Computed values

hybrid DFT (HSE06) predicts that CuGa2AsTe2 in #119 has a valence-band N_v*K* at the HSE06 level of 0.7, a hole mass m_h along the lowest-mass direction with the HSE06 hybrid functional of 0.32 m0, a HSE06-calculated hole mass m_h along the highest-mass direction of 0.49 m0, a minimum same-k energy spacing between the topmost valence band and the next near the valence band maximum in HSE06 of 0.10 eV, an assured N_v*K* for holes (HSE06) of 0.7 and an assured hole density-of-states effective mass (HSE06) of 0.29 m0. DFT (r2SCAN) gives interstitial He in Y3Ni19B10 in C2/m an interstitial helium binding energy of -2.32 eV, a relaxation volume Ω_rel of an interstitial helium atom of 4.0 Å^3 and a ΔM_tot of the cell on adding one He atom of 0.00 μB. DFT (r2SCAN) predicts that Ti3Al in #194 has an energy cost of the most favourable interchange of two atoms of different species of 0.96 eV. DFT (r2SCAN) gives Zn2ScSbO6 in #146 a net magnetization of 0.00 μB per atom. DFT (r2SCAN) predicts that Li5FePd6 in Immm has a bulk modulus K of 94 GPa. DFT (r2SCAN) predicts that He at an interstitial site in NiRu5 in #38 (remark: in a cell of 24 atoms) has an interstitial helium binding energy of -4.31 eV and a relaxation volume Ω_rel of an interstitial helium atom of 5.8 Å^3. hybrid DFT (HSE06) gives Ba7W4O19 in #12 a computed energy gap of 4.26 eV. DFT (r2SCAN) gives Mn2VGe in #225 a maximum magnetic moment on an individual atom of 3.48 μB, a net magnetization of 1.03 T and a magnitude of the spin polarization at the Fermi level of 46 %. the study of a defect (r2SCAN, against HSE06's band edges) gives Au on the Mg site in Mg3HgS4 in #215 a formation energy of the defect with the Fermi level at mid-gap, under growth conditions that favour it of 1.33 eV. DFT (r2SCAN) predicts that the (110) surface of YAg2In in Fm-3m has a work function φ of 3.82 eV. DFT (r2SCAN) predicts that the (110) AgMg2GaSe4 surface in #31 (remark: about 0.3 eV less on a face of like energy) has an ionisation energy I at the semilocal level of 6.10 eV and a χ (semilocal DFT) of 4.03 eV. DFT (r2SCAN) gives LaCu3 in Cmcm an average surface energy of the equilibrium crystal shape of 1.082 J/m^2, a percentage of total facet area from the dominant form in the equilibrium morphology of 32 %, a flatness of the Wulff polyhedron of 1.11, an elongation of the Wulff shape of 1.08, a degree of sphericity of the equilibrium crystal habit of 0.95 and a 5 nm particle formation energy of 0.009 eV per atom. r2SCAN+D4 predicts that YCl2 in #160 has a D_calc of 3.42 g/cm^3 and an energy above the convex hull of competing phases of 30 meV/atom. r2SCAN+D4 predicts that 3R-MoS2 in R3m has a volume per atom of 18.1 Å³ per atom. When it is measured, the volume is 17.73 Å³/atom (diffraction). DFT (r2SCAN) gives the (312) V6NiSi surface in #200 an E_surf of 2.70 J/m^2. DFT (r2SCAN) gives delafossite CuScO2 in R-3m a formation energy of -2.58 eV per atom.